When Ti2SiSb3 [P-4m2] is calculated with DFT-PBEsol, the volume is 19.3 Å³/atom. We ran DFT-r2SCAN on ordered Mg0.5Hg0.5O [R-3m] and found that its volume is 13.4 Å³/atom. When Na2La4Ta2S11O [P1] is calculated with DFT-r2SCAN, the volume is 22.8 Å³/atom. We ran r2SCAN+rVV10 on NiZnTe [P4/nmm] and found that its volume is 17.1 Å³/atom. When ZrTaAl [Imma] is calculated with DFT-HSE06, the volume is 19.2 Å³/atom. When zirconium germanate [Cmmm] (-0.75% uniaxial strain along [100]) is calculated with DFT-r2SCAN, the volume is 11.1 Å³/atom. In the lab, unstrained ZrGeO4 (I41/a) shows a volume of 10.41 Å³/atom (diffraction). When Pd5Au [P4/mmm] is calculated with PET-OMat-S (machine-learned potential), the volume is 15.7 Å³/atom. We ran PET-OMat-S (machine-learned potential) on wurtzite cadmium selenide [P6_3mc] (-1.5% biaxial strain in the (11-20) plane) and found that its volume is 29.5 Å³/atom. In experiments on unstrained CdSe (P63mc), the volume is 28.05 Å³/atom (diffraction). We ran DFT-r2SCAN on Cd3In2GaAs3S3 [Cm] and found that its volume is 25.9 Å³/atom. When Ca4NBiTe [Cmcm] is calculated with r2SCAN+rVV10, the volume is 26.2 Å³/atom. When ordered Sc0.75Al0.25N [Pm-3m] (-0.75% uniaxial strain along [001]) is calculated with PET-OMAD-S (machine-learned potential), the volume is 10.5 Å³/atom. When ZrGaSe [P4/nmm] is calculated with PET-OMat-S (machine-learned potential), the volume is 19.5 Å³/atom. We ran DFT-HSE06 on CdIn2SnN4 [I-42m] and found that its volume is 15.5 Å³/atom. When HgSn4S5 [R-3m] is calculated with r2SCAN+SOC, the volume is 23.7 Å³/atom. When lead(IV) oxide [C2/m] (+3% uniaxial strain along [010]) is calculated with DFT-PBEsol, the volume is 14.8 Å³/atom. Experiment gives unstrained PbO2 (P42/mnm) a volume of 13.87 Å³/atom (diffraction). We ran rVV10 on HfTeHBr [R3m] and found that its volume is 21.3 Å³/atom. We ran CHGNet 0.3.0 (machine-learned potential) on Ni2Ga2Sn [P-3m1] (-1.5% biaxial strain in the (0001) plane) and found that its volume is 15.6 Å³/atom. We ran HSE06+D3 on solid hydrogen peroxide (HO) [P4_12_12] (at 4 GPa) and found that its volume is 6.8 Å³/atom. In the lab, HO (P41212) at ambient pressure shows a volume of 8.24 Å³/atom (diffraction). When Zn2CdHgS3Se [Amm2] (+0.75% biaxial strain in the (100) plane) is calculated with ωB97X, the volume is 23.6 Å³/atom. We ran MACE-MPA-0 (machine-learned potential) on NbMo5Ir2 [P-4m2] and found that its volume is 15.6 Å³/atom. When Ba2AuCu2 [R-3m] is calculated with DFT-HSE06, the volume is 34.4 Å³/atom. When MoN2 [P63/mmc] (at 20 GPa) is calculated with PET-OMat-S+D3(BJ) (machine-learned potential), the volume is 8.9 Å³/atom. When cubic trivanadium silicide (-3% uniaxial strain along [110]) is calculated with DFT (LDA), the volume is 12.2 Å³/atom. Experimentally, unstrained V3Si (Pm-3n) has a volume of 13.15 Å³/atom (diffraction). When titanium(IV) nitride [Pnma] is calculated with Hartree-Fock+SOC (remark: doubtful: the cell isn't fully relaxed), the volume is 10.2 Å³/atom. When MnCd3Te4 [P-43m] is calculated with DFT-r2SCAN (remark: not the ground state), the volume is 34.3 Å³/atom. We ran PET-OMat-S (machine-learned potential) on ordered LaP0.75Sb0.25 [Cmmm] and found that its volume is 29.5 Å³/atom. We ran optB86b-vdW on Zr4CN [Cmmm] (-2% biaxial strain in the (010) plane) and found that its volume is 16.0 Å³/atom. We ran vdW-DF-cx on calcium orthogermanate [Pbam] and found that its volume is 12.0 Å³/atom. When Ca2GeO4 (Pnma) is measured, the volume is 14.46 Å³/atom (295 K, diffraction). We ran PET-OMat-S (machine-learned potential) on LiMgHgP [F-43m] and found that its volume is 18.5 Å³/atom. We ran HISS on InGa2AlN2As2 [Pm] (at 4 GPa) and found that its volume is 16.4 Å³/atom. We ran SG4 on SrPd2Ge2 [I4/mmm] and found that its volume is 19.4 Å³/atom. We ran DFT-HSE06 on Si5C [P3m1] and found that its volume is 16.7 Å³/atom.